DFT results

- Lu2Ni2O7 (Imma): r2SCAN+U B_0 216 GPa
- Y2BiSbO7 (C2221): HSE06 calculated band-gap energy 3.87 eV
- Nb6Ni16Ge3As4 (I4/mmm): r2SCAN magnetic moment 0.00 μB/atom
- Pd2TiIn (Fm-3m), (110) surface: r2SCAN WF 4.34 eV
- Zr2RhCuGe2 (I-42d): a learned potential, on a structure that the potential relaxed and DFT didn't MLIP-relaxed volume (no DFT relaxation) 17.99 Å³/atom, ΔE_f with both energy and relaxation from an ML potential instead of DFT -0.668 eV per atom, MLIP energy above competing phases (MLIP-relaxed structure, no DFT relaxation) 161 meV atom⁻¹
- FeRh6B3 (1 0 0) (Cm): r2SCAN specific surface energy 2.07 J/m2
- BiB3O6 (C2): r2SCAN+rVV10 B_0 55 GPa; vs lab value: bulk modulus 38 GPa (high-pressure powder XRD)
- GdV3O6 (C2/m): HSE06 calculated direct band gap 2.45 eV
- Cs2Ta2Te3S3 (C2): r2SCAN+rVV10 modulus of rigidity 11 GPa, Young modulus 27 GPa
- Hf4Ta2TlB8Bi (Imm2): PBEsol atomic volume 13.2 Å³/atom
- CaMgSi (Pnma): PBEsol ΔH_f -0.47 eV per atom
- Li2CaAl2O2N2 (P4_2/m): HSE06 magnetic moment 0.00 μB/atom
- Ag10Si4O13 (P-1): r2SCAN B_0 73 GPa
- CsYTe4 (1 1 0) (P4/nbm): r2SCAN+rVV10 specific surface energy 0.44 J/m2
- MgNi7Si4O16 (R-3m): r2SCAN+U (remark: the magnetic order is undecided) highest magnetic moment on any atom 1.71 μB, J_s 0.09 T, energy advantage of parallel spin alignment over the best alternative arrangement -3 meV per magnetic atom
- RaNbO3 (Amm2): r2SCAN+rVV10 magnetic moment 0.00 μB/atom